Compound & Space group & System & experimental value & Theory & Remark & Result \\
\hline
orthorhombic RhIn2 & No. 36 & +3% strain applied along the [001] axis & - & MS-B86bl & - & density of states within about 0.2 eV of the Fermi energy 0.373 states/eV per atom \\
orthorhombic germanium(II) chloride (GeCl2) & No. 19 & - & - & TPSSh & - & calculated lowest direct band-gap energy E_dir 3.329 eV \\
WC-type zirconium monotelluride & - & +0.75% strain applied along the [11-20] axis & unstrained ZrTe (P-6m2): volume 23.68 Å³/atom (diffraction) & OFR2 & - & volume 23.7 A^3/atom \\
monoclinic ScBiSe3 & No. 11 & - & - & PET-OMAD-S (machine-learned potential) & without LO-TO splitting & highest optical phonon frequency at Γ 267 cm^-1 \\